## NbTiO₄ [P2₁, monoclinic]
MACE-MPA-0 (machine-learned potential) results
G_VRH: 67.76 GPa
isotropic Young's modulus in the Voigt–Reuss–Hill (VRH) scheme: 182.1 GPa
ν (Hill average): 0.344
polycrystalline longitudinal elastic wave velocity v_l: 7.322 km s⁻¹
S-wave velocity of the polycrystalline material: 3.575 km s⁻¹
Debye characteristic temperature from elastic data: 542.8 K

## ZrTiMg₂O₆ [R3, rhombohedral]
rigid-ion Morse (force field) results
G_VRH: 70.96 GPa
isotropic Young's modulus in the Voigt–Reuss–Hill (VRH) scheme: 184.7 GPa
single-crystal elastic constant C11: 305.0 GPa
single-crystal elastic constant C12: 125.8 GPa
single-crystal elastic constant C13: 83.49 GPa
single-crystal elastic constant C33: 225.8 GPa

## Al₃NiRhCo [P3m1, trigonal]
SevenNet-0 (machine-learned potential) results
G_VRH: 40.76 GPa
isotropic Young's modulus in the Voigt–Reuss–Hill (VRH) scheme: 113.1 GPa
single-crystal elastic constant C11: 249.1 GPa
single-crystal elastic constant C12: 138.1 GPa
single-crystal elastic constant C13: 121.2 GPa
single-crystal elastic constant C33: 251.0 GPa

## CrMoN2 [Pmm2]
SevenNet-0 (machine-learned potential) results
G_VRH: 95.17 GPa
isotropic Young's modulus in the Voigt–Reuss–Hill (VRH) scheme: 261.3 GPa
ν (Hill average): 0.373
polycrystalline longitudinal elastic wave velocity v_l: 7.785 km s⁻¹
S-wave velocity of the polycrystalline material: 3.507 km s⁻¹
Debye characteristic temperature from elastic data: 557.2 K

## Sr6N2BiSb [Fm-3m]
DFT-PBE results
G_VRH: 37.38 GPa
isotropic Young's modulus in the Voigt–Reuss–Hill (VRH) scheme: 87.70 GPa
single-crystal elastic constant C11: 96.02 GPa
single-crystal elastic constant C12: 19.04 GPa
single-crystal elastic constant C44: 36.66 GPa

## SnSiO4 [Cmmm]
DFT-PBE results
G_VRH: 95.13 GPa
isotropic Young's modulus in the Voigt–Reuss–Hill (VRH) scheme: 247.2 GPa

## wurtzite SiGe
DFT-PBE results
G_VRH: 55.62 GPa
isotropic Young's modulus in the Voigt–Reuss–Hill (VRH) scheme: 133.5 GPa
single-crystal elastic constant C11: 157.9 GPa
single-crystal elastic constant C12: 39.40 GPa
single-crystal elastic constant C13: 23.60 GPa

## bismuth oxyselenide [I4/mmm, tetragonal]
AM05 results
G_VRH: 35.45 GPa
isotropic Young's modulus in the Voigt–Reuss–Hill (VRH) scheme: 93.23 GPa
single-crystal elastic constant C11: 159.2 GPa
single-crystal elastic constant C12: 73.75 GPa
single-crystal elastic constant C13: 45.66 GPa
observed: Young's modulus 59.9 GPa

## AlBP₂ [P6̄m2, hexagonal]
PBE+D3(BJ) results
remark: doubtful
G_VRH: 23.82 GPa
isotropic Young's modulus in the Voigt–Reuss–Hill (VRH) scheme: 62.36 GPa
single-crystal elastic constant C11: 232.0 GPa
single-crystal elastic constant C12: 144.0 GPa
single-crystal elastic constant C13: 1.53 GPa
single-crystal elastic constant C33: 24.27 GPa

## Tl2BrI [P4/mmm]
PET-OMAD-S (machine-learned potential) results
G_VRH: 6.46 GPa
isotropic Young's modulus in the Voigt–Reuss–Hill (VRH) scheme: 17.42 GPa
single-crystal elastic constant C11: 28.03 GPa
single-crystal elastic constant C12: 23.62 GPa
single-crystal elastic constant C13: 5.48 GPa
single-crystal elastic constant C33: 46.82 GPa

## simple cubic bismuth [Pm3̄m, cubic]
PET-OMAD-S (machine-learned potential) results
G_VRH: 20.82 GPa
isotropic Young's modulus in the Voigt–Reuss–Hill (VRH) scheme: 54.34 GPa
single-crystal elastic constant C11: 124.8 GPa
single-crystal elastic constant C12: 7.21 GPa
single-crystal elastic constant C44: 8.55 GPa
ν (Hill average): 0.305
observed: Bi (R-3m): Young's modulus 31.7 GPa (298 K), Poisson's ratio 0.33 (polycrystal, 295 K); Bi (rhombohedral, R-3m): shear modulus 12.411 GPa

## In3GaP3Sb [Pm]
PET-MAD-S 1.6 (machine-learned potential) results
G_VRH: 29.45 GPa
isotropic Young's modulus in the Voigt–Reuss–Hill (VRH) scheme: 75.81 GPa
ν (Hill average): 0.287
Vickers hardness (empirical model): 4.446 GPa
polycrystalline longitudinal elastic wave velocity v_l: 4.469 km s⁻¹
S-wave velocity of the polycrystalline material: 2.442 km s⁻¹

## Sr3ZrTi2O9 [P-3m1]
MACE-MPA-0+D3(BJ) (machine-learned potential) results
G_VRH: 100.5 GPa
isotropic Young's modulus in the Voigt–Reuss–Hill (VRH) scheme: 251.9 GPa
single-crystal elastic constant C11: 304.3 GPa
single-crystal elastic constant C12: 104.1 GPa
single-crystal elastic constant C13: 108.4 GPa
single-crystal elastic constant C33: 277.4 GPa

## titanium orthosilicate [P2, monoclinic]
SevenNet-l3i5 (machine-learned potential) results
G_VRH: 18.45 GPa
isotropic Young's modulus in the Voigt–Reuss–Hill (VRH) scheme: 50.25 GPa
ν (Hill average): 0.362
polycrystalline longitudinal elastic wave velocity v_l: 6.111 km s⁻¹
S-wave velocity of the polycrystalline material: 2.841 km s⁻¹
Debye characteristic temperature from elastic data: 370.8 K

## paraelectric LiNbO3 [R-3c]
SevenNet-0 (machine-learned potential) results
G_VRH: 72.73 GPa
isotropic Young's modulus in the Voigt–Reuss–Hill (VRH) scheme: 183.2 GPa
single-crystal elastic constant C11: 231.9 GPa
single-crystal elastic constant C12: 65.24 GPa
single-crystal elastic constant C13: 85.35 GPa
single-crystal elastic constant C33: 206.7 GPa
observed: LiNbO3 (R3c): Young's modulus 170 GPa; LiNbO3 (trigonal, R3c): shear modulus 66.86 GPa (single crystal, 298 K, Hill average of single-crystal constants, adiabatic, ultrasonic pulse)

## SnSi3 [Fmm2], on the lattice of GeSi3
PET-OMat-S (machine-learned potential) results
G_VRH: 26.25 GPa
isotropic Young's modulus in the Voigt–Reuss–Hill (VRH) scheme: 72.69 GPa

## Sb₄S₃Se₃ [Pm, monoclinic]
PET-MAD-S 1.6+D3(BJ) (machine-learned potential) results
G_VRH: 14.43 GPa
isotropic Young's modulus in the Voigt–Reuss–Hill (VRH) scheme: 36.09 GPa
ν (Hill average): 0.251

## GeZrO₄ [Pmn2₁, orthorhombic]
SevenNet-l3i5 (machine-learned potential) results
G_VRH: 93.24 GPa
isotropic Young's modulus in the Voigt–Reuss–Hill (VRH) scheme: 241.9 GPa
ν (Hill average): 0.297
polycrystalline longitudinal elastic wave velocity v_l: 7.687 km s⁻¹
S-wave velocity of the polycrystalline material: 4.128 km s⁻¹
Debye characteristic temperature from elastic data: 607.5 K

## anti-NiAs-type niobium nitride
SevenNet-0 (machine-learned potential) results
G_VRH: 139.6 GPa
isotropic Young's modulus in the Voigt–Reuss–Hill (VRH) scheme: 362.6 GPa
energy relative to the WC-type phase: 46.67 meV atom⁻¹
ν (Hill average): 0.298
polycrystalline longitudinal elastic wave velocity v_l: 7.803 km s⁻¹
S-wave velocity of the polycrystalline material: 4.183 km s⁻¹
observed: NbN (hexagonal epsilon-NbN, P63/mmc): shear modulus 200.5 GPa (ceramic, 300 K, ultrasonic interferometry), Poisson's ratio 0.272 (ceramic, 300 K, ultrasonic interferometry), longitudinal speed of sound 8.77 km/s (ceramic, 300 K, ultrasonic interferometry), transverse speed of sound 4.91 km/s (ceramic, 300 K, ultrasonic interferometry); NbN (ε, hexagonal, P63/mmc): Young's modulus 480 GPa

## HgAuNi₆ [P6̄m2, hexagonal]
PET-OMat-S (machine-learned potential) results
G_VRH: 43.65 GPa
isotropic Young's modulus in the Voigt–Reuss–Hill (VRH) scheme: 120.5 GPa
single-crystal elastic constant C11: 222.1 GPa
single-crystal elastic constant C12: 146.4 GPa
single-crystal elastic constant C13: 125.6 GPa
single-crystal elastic constant C33: 273.1 GPa

## Ga₂InN₂Sb [P3m1, trigonal]
PET-OMAD-S (machine-learned potential) results
G_VRH: 19.25 GPa
isotropic Young's modulus in the Voigt–Reuss–Hill (VRH) scheme: 53.61 GPa
single-crystal elastic constant C11: 189.3 GPa
single-crystal elastic constant C12: 83.47 GPa
single-crystal elastic constant C13: 20.92 GPa
single-crystal elastic constant C33: 144.2 GPa

## InSc₃N₄ [R3̄m, rhombohedral]
DFT (r2SCAN) results
G_VRH: 137.2 GPa
isotropic Young's modulus in the Voigt–Reuss–Hill (VRH) scheme: 336.3 GPa
single-crystal elastic constant C11: 414.3 GPa
single-crystal elastic constant C12: 107.2 GPa
single-crystal elastic constant C13: 96.79 GPa

## ZrSi3O8 [Cmmm]
DFT (LDA) results
G_VRH: 159.9 GPa
isotropic Young's modulus in the Voigt–Reuss–Hill (VRH) scheme: 402.6 GPa
ν (Hill average): 0.259
polycrystalline longitudinal elastic wave velocity v_l: 10.16 km s⁻¹
S-wave velocity of the polycrystalline material: 5.795 km s⁻¹

## AlScBiN₃ [P3m1, trigonal]
PET-MAD-S 1.6 (machine-learned potential) results
G_VRH: 87.45 GPa
isotropic Young's modulus in the Voigt–Reuss–Hill (VRH) scheme: 224.3 GPa
single-crystal elastic constant C11: 291.7 GPa
single-crystal elastic constant C12: 134.1 GPa
single-crystal elastic constant C13: 80.03 GPa
single-crystal elastic constant C33: 374.1 GPa